DFT results

vdW-DF-C09 run on tetragonal AuLa₂LiO₂Se₂ (space group No. 115), +2.4% biaxial strain in the (001) plane finished: elastic strain energy = 8.683 meV/atom, avg. in-plane stress (+ = tension) = 2.897 GPa
PBEsol run on tetragonal ordered MgS₀.₅Te₀.₅ (space group No. 122) finished: E_form = -1.10 eV/atom
r²SCAN+SOC run on monoclinic Zr-Nb compound ZrNb₄ (space group No. 12), on the lattice of TiNb4 finished: electronic density of states near the Fermi level (within about 0.2 eV) = 1.435 states/eV per atom
HSE06 run on monoclinic PbZn₂SeS₃ (space group No. 8), on the lattice of Zn2SnSeS3 finished: computed direct gap Eg,dir = 1.511 eV
PBEsol run on BaSiP2O8 (space group C2/m), at 3 GPa finished: computed direct gap Eg,dir = 5.770 eV
SevenNet-l3i5 (machine-learned potential) run on Cu2ZnGeTe2Se2 (space group P1) finished: volume per atom = 25.1 Å^3/atom
r²SCAN+SOC run on tetragonal Ti-Ru compound Ti₂Ru (space group No. 123) finished: electronic density of states near the Fermi level (within about 0.2 eV) = 0.833 states/eV per atom
PBEsol run on zircon lutetium orthovanadate finished: crystallographic density Dx = 6.351 g/cm^3, average nearest-neighbor distance ⟨dNN⟩ = 1.794 Å, lattice parameter a = 7.006 Å, c = 6.176 Å, Lu-site bond length averaged over the 8 nearest neighbours = 2.314 Å [lab value: density 6.266 g/cm³ (zircon-type, single crystal, 296 K, X-ray density, single-crystal X-ray diffraction), a = 7, c = 6.21 Å (ZrSiO4 type)]
PBEsol run on orthorhombic calcium magnesium silicide CaMgSi₃ (space group No. 31) finished: minimum optical phonon frequency ω_min at the Γ point (imaginary modes negative) = -38.66 cm⁻¹
SevenNet-0 (machine-learned potential) run on Ca3PF3 (space group P21/m) finished: E_form = -2.80 eV/atom
PET-MAD-S 1.6 (machine-learned potential) run on CdHg3Te4 (space group Amm2) finished: highest zone-center phonon frequency of the computed cell = 149.5 cm⁻¹, E_mix (ref. CdTe and HgTe, both P42/mnm) = 1.642 meV/atom
HSE06 run on rhombohedral Hf₂CS (space group No. 166) finished: electronic density of states near the Fermi level (within about 0.2 eV) = 0.239 states/eV per atom, average electron speed at the Fermi level = 4.763 10⁵ m/s
HSEsol run on rhombohedral NiSiO₃ (nickel metasilicate) (space group No. 148), on the lattice of NiGeO3 finished: largest on-site spin moment = 1.747 Bohr magnetons
r2SCAN run on monoclinic cesium potassium gold phosphide CsKAuP (space group No. 11), at 4 GPa (remark: doubtful) finished: average ε∞ = 7.029, zero-frequency electronic refractive index (directional average) = 2.651
LDA (VWN) run on ScFeGa5 (space group P4/mmm) finished: electronic density of states near the Fermi level (within about 0.2 eV) = 0.446 states/eV per atom
HLE16 run on cubic ordered Mg₀.₂₅Cd₀.₇₅O (space group No. 215), +1.5% uniaxial strain along [110], other dimensions held finished: computed bandgap = 2.16 eV
r²SCAN+SOC run on cubic In-La-Pt compound InLaPt₄ (space group No. 216) finished: volume per atom = 19.0 Å^3/atom
SCAN run on CsLaSe2 (space group P-3m1) finished: electron effective mass m* = 0.63 m_e
r2SCAN run on Ni2SnSb (space group P-6m2), -1.2% biaxial strain in the (0001) plane finished: volume per atom = 16.8 Å^3/atom
SevenNet-0 (machine-learned potential) run on orthorhombic Al-Co-Ir-Ni compound AlCoIrNi (space group No. 47) (remark: doubtful: it relaxed to a cell whose proportions differ from the given one's by over 8%) finished: volume per atom = 12.5 Å^3/atom
r2SCAN run on tetragonal barium ruthenium copper nitride Ba₂RuCuN (space group No. 123) finished: computed bandgap = 0.00 eV
r²SCAN+SOC run on tetragonal calcium palladium germanide CaPd₂Ge₂ (space group No. 139) finished: electronic density of states near the Fermi level (within about 0.2 eV) = 0.499 states/eV per atom
PET-OMat-S (machine-learned potential) run on rhombohedral Cd₂Pb₃S₂Se₃ (space group No. 160) finished: bulk modulus B0 = 55 GPa
rVV10 run on monoclinic Mo₂ReS₄SeTe (space group No. 8) finished: E_form = -0.58 eV/atom
vdW-DF-C09 run on cubic Ru-Ir-Ga compound RuIrGa₂ (space group No. 225) (remark: doubtful) finished: average electron speed at the Fermi level = 7.138 10⁵ m/s
mBJ run on scheelite-type scandium vanadate finished: computed direct gap Eg,dir = 3.259 eV [lab value: ScVO4 (I41/amd): optical gap 3.49 eV (77 K, lowest band of the luminescence excitation spectrum)]
r2SCAN run on rhombohedral Cr-Mo-Ru compound Cr₂MoRu (space group No. 166), on the lattice of Cr2MoFe finished: computed bandgap = 0.00 eV
PET-OMat-S (machine-learned potential) run on triclinic BiMg₂AsP₂ (space group No. 1) finished: volume per atom = 25.1 Å^3/atom
HSE06 run on rhombohedral AlBN₂ (space group No. 160), +0.8% uniaxial strain along [0001] finished: computed bandgap = 4.46 eV
r2SCAN run on Ti4Ru3Cu (space group Pmmm), on the lattice of Ti4Co3Cu finished: average nearest-neighbor distance ⟨dNN⟩ = 2.597 Å, Ru-site bond length averaged over the 8 nearest neighbours = 2.607 Å
r²SCAN+D4 run on trigonal Sr₂SeH₂ (space group No. 164) finished: volume per atom = 22.4 Å^3/atom
HSE06 run on tetragonal Nb-Mo-Co-Ru compound Nb₆Mo₄CoRu (space group No. 139) finished: electronic density of states near the Fermi level (within about 0.4 eV) = 0.574 states/eV per atom, spin polarization around the Fermi energy = 10.81 %, largest on-site spin moment = 1.881 Bohr magnetons, E_mix (ref. Nb₃Mo₂Co and Nb₃Mo₂Ru, both P4/mmm) = -84.78 meV/atom